Simulation summary

| formula | space group | system | observed | method | remark | result |
|---|---|---|---|---|---|---|
| ordered Sn0.5Si0.5O2 | Cmmm | +1.5% shear strain between [010] and [100] | - | MACE-MPA-0 (machine-learned potential) | - | energy difference ΔE with respect to the unstrained lattice 0.518 meV/atom; shear component of the stress tensor 1.086 GPa |
| fluorite-type CoSi2 | - | -0.5% biaxial strain in the (001) plane | - | DFT (LDA) | - | N(E) within ~0.2 eV of EF 0.330 states/eV per atom; mean carrier speed at the Fermi energy 7.687 10⁵ m/s; energy difference ΔE with respect to the unstrained lattice 0.449 meV/atom; ⟨σ∥⟩ (tension positive) -1.210 GPa |
| ordered In1.5Al0.5O3 | R3 | - | - | DFT-PBE | - | E_form -1.95 eV atom⁻¹ |
| ordered Zn0.75Hg0.25Te | Amm2 | Imm2 order | - | PW91 | doubtful: it includes the strain energy of another functional's geometry | ΔE relative to the P-43m configuration 4.264 meV/atom |
| BiSbO4 | Cmmm | +0.8% uniaxial strain along [010] | unstrained BiSbO4 (C2/c): volume = 12.86 Å³/atom (293 K, diffraction) | DFT-PBE | - | average volume per atom 14.8 Å³ per atom |
| MgCd2ZnS4 | P3m1 | - | - | DFT-PBEsol | - | average volume per atom 22.8 Å³ per atom |
| rock-salt PbTe | - | - | band gap = 0.31 eV (direct) | DFT (LDA) | - | computed bandgap 0.56 eV |
| LuAgS2 | I41/amd | +1.6% biaxial strain in the (100) plane | - | HSE06@PBE | - | computed Eg^dir 3.045 eV |
| BaPbGe2O6 | P4/mmm | - | - | DFT-r2SCAN | doubtful: the gap is so narrow that the bands may be crossed or inverted | computed Eg^dir 0.855 eV |
| Cu2CoAl | P3m1 | on the lattice of Ir2CoAl | - | LDA (VWN) | doubtful | maximum local spin moment 1.144 Bohr magnetons |
| HfSnO4 | Pmn21 | at 20 GPa | - | DFT-PBE | - | average volume per atom 11.5 Å³ per atom |
| Ba2BiTaO6 | R-3 | - | - | vdW-DF2 | - | average volume per atom 17.2 Å³ per atom |
| ordered In0.5Al0.5P | P3m1 | - | - | GFN1-xTB (tight binding) | - | average volume per atom 23.8 Å³ per atom |
| ordered In0.75Al0.25As | Pm | - | - | LAK | - | average volume per atom 28.2 Å³ per atom |
| ordered Ga0.5Al0.5P0.25As0.75 | Cm | +2% uniaxial strain along [100], other dimensions held | - | HSE06@PBE | - | computed Eg^dir 1.733 eV |
| Zr2Cr2WRe | C2/m | - | - | DFT-PBE | - | average volume per atom 16.7 Å³ per atom |